DFT results

With PBEsol, we obtain for AuPb4 (Ccce) (initial space group Aea2) a mass density of 12.07 g/cm^3, an average nearest-neighbour interatomic distance of 2.936 Å, a cell length a of 6.901 Å, a lattice parameter b of 12.08 Å, a c of 6.775 Å and a minimum nearest-neighbour distance for Au of 2.936 Å.

With PBEsol, we obtain for FeNiS2Sb2 (Pm) (remark: doubtful: it includes the strain energy of another functional's geometry) a ΔEf of -0.17 eV per atom.

Calculations on CrSi (P63/mmc) (spins alternating (11-20) planes) with r2SCAN yield a calculated energy band gap of 0.00 eV. As measured, CrSi (P213) has a band gap of 0 eV (metallic, no gap).

With r2SCAN, we obtain for face-centered cubic Co an elastic stiffness coefficient c12 of 170.7 GPa, an elastic stiffness coefficient c44 of 165.2 GPa and a maximum atom-resolved spin moment of 1.971 Bohr magnetons. Experimentally, it has a C12 of 160 GPa (298 K) and a C44 of 92 GPa (298 K). Experimentally, Co (cubic close-packed (fcc), nanocrystalline, Fm-3m) has an ordered moment of 1.8 μB (film, 21.6 nm, for Co, 300 K, SQUID magnetometry).

With PBE, we obtain for Au4MnO4 (I-42m) (+1.5% [001] uniaxial strain, lateral dimensions fixed) an average nearest-neighbour interatomic distance of 1.990 Å, a minimum first-shell distance around O of 1.669 Å and a d_max from O to its first coordination shell of 1.669 Å.

Calculations on CrPb2O5 (C2/m) with r2SCAN yield a calculated energy band gap of 1.92 eV. As measured, CrPb2O5 (C2/m) has a band gap of 2.2 eV (film, spectral photoconductivity).

Calculations on a sheet of GeSe (uniaxial Δa/a0 = +0.75%, with a the shortest lattice vector) with LDA yield an electron affinity χ of 3.59 eV.

With EAM (force field), we obtain for Co4MoTi (F-43m) (uniaxial strain ε = +1% along [111]) a volume of 13.1 Å3/atom.

Calculations on a sheet of GeO2Sr with WC yield a directionally averaged hole effective mass (harmonic mean) of 1.583 mₑ.

With PBEsol, we obtain for GeNa2O3 (Cmc2_1) a volume of 13.9 Å3/atom. Measurements on it find a volume of 13.78 Å³/atom (diffraction).

With PBE+U, we obtain for Ba2La2O11V4 (Cmmm) a ΔEf of -3.02 eV per atom.

With RPBE, we obtain for Ta7Co6 (R-3m) a N(E) within ~0.4 eV of EF of 1.115 states/eV per atom.

With PBEsol, we obtain for NNb (I4_1md) a calculated energy band gap of 0.25 eV. In the lab, NNb (δ, cubic, Fm-3m) shows a band gap of 0 eV (a metal, no gap).

With SevenNet-l3i5 (machine-learned potential), we obtain for Ca3Hg2 (P4/mbm) (remark: without LO-TO splitting) a highest Γ-point phonon frequency of 165 1/cm.

With HSE06@PBE, we obtain for Sn3SiGe5C9 (P31m) (-2% biaxial strain in the (0001) plane) a calculated minimum vertical band gap of 2.706 eV.

Calculations on O4SiTi (Cmmm) (+0.5% biaxial strain parallel to (001)) with PBE yield a cell length a of 6.326 Å, a lattice parameter b of 6.392 Å, a c of 2.795 Å, a mass density of 4.113 g/cm^3, an average nearest-neighbour interatomic distance of 1.843 Å and a minimum first-shell distance around Ti of 1.924 Å.

Calculations on GeSi (I-4m2) with PET-OMat-S (machine-learned potential) yield a volume of 17.4 Å3/atom.

With PBE, we obtain for PtPd2NiSi4 (Pm) (-0.75% biaxial strain in the (001) plane) a volume of 14.4 Å3/atom.

With PBE, we obtain for CoFeNi (P3m1) a N(E) within ~0.2 eV of EF of 1.160 states/eV per atom, a mean Fermi velocity ⟨vF⟩ of 2.554 10⁵ m/s, a spin polarization ratio near the Fermi energy of -70.10 % and a maximum atom-resolved spin moment of 2.446 Bohr magnetons.

Calculations on BiSbSe3 (R3m) (at 8 GPa) with PBEsol yield a N(E) within ~0.2 eV of EF of 0.228 states/eV per atom.

With PBEsol, we obtain for As2AuIn (P4/mmm) a mass density of 9.450 g/cm^3, an average nearest-neighbour interatomic distance of 2.685 Å, a cell length a of 3.850 Å, a c of 5.472 Å and an average Au-site bond length (14 nearest neighbors) of 3.245 Å.

With PBEsol, we obtain for Cr3Si (Fm-3m) an elastic-constant Debye temperature TD of 551.8 K. Measurements on Cr3Si (Pm-3n) find a Debye temperature of 439 K (film, from parallel-resistor fit to resistivity curve, Bloch-Grüneisen resistivity fit).

With r2SCAN, we obtain for CaO3Ti (R-3) a volume of 12.1 Å3/atom. In the lab, CaO3Ti (Pnma) shows a volume of 11.18 Å³/atom (diffraction).

Calculations on FeNi3 (I4/mmm) with PBEsol yield a magnetization M of 1.12 μB/atom. In the lab, FeNi3 (Cu3Au type, Pm-3m) shows a saturation moment per atom of 1.2 μB (ordered, approximate).

With PBE, we obtain for InAl3Sb4 (Pmm2) (-1.5% biaxial strain in the (100) plane) a ΔE vs. the undeformed cell of 4.328 meV per atom and an average in-plane stress (tensile positive) of -1.470 GPa.

With SevenNet-0 (machine-learned potential), we obtain for Ti2NbN3 (C2/m) (C2/m order with 50% unlike pairs) a ΔEf of -1.51 eV per atom.

Calculations on Cl3RbV (P6_3/mmc) (+2.25% biaxial strain parallel to (0001)) with LDA yield a volume of 23.1 Å3/atom. Experiment gives unstrained Cl3RbV (P63/mmc) a volume of 25.77 Å³/atom (diffraction).

With PBEsol, we obtain for CuIn4AuSn4 (C2) (+0.75% biaxial strain in the (001) plane) a d_max from Au to its first coordination shell of 2.909 Å and an out-of-plane strain normal to (001) of -0.647 %.

With PBEsol, we obtain for C2SiTi (R3m) (cell parameters taken from HfSiC2) an εs of 21.4.

With PBEsol, we obtain for Al2BP3 (C222) a mass density of 2.546 g/cm^3, an average nearest-neighbour interatomic distance of 2.138 Å, a cell length a of 5.112 Å, a lattice parameter b of 15.35 Å and a c of 5.245 Å.

With PBE, we obtain for HgPbSTe (P3m1) (cell parameters taken from CdHgSTe) a N(E) within ~0.2 eV of EF of 0.181 states/eV per atom and a mean Fermi velocity ⟨vF⟩ of 2.832 10⁵ m/s.

With PBEsol, we obtain for MgTe (P6_3mc) a volume of 33.3 Å3/atom.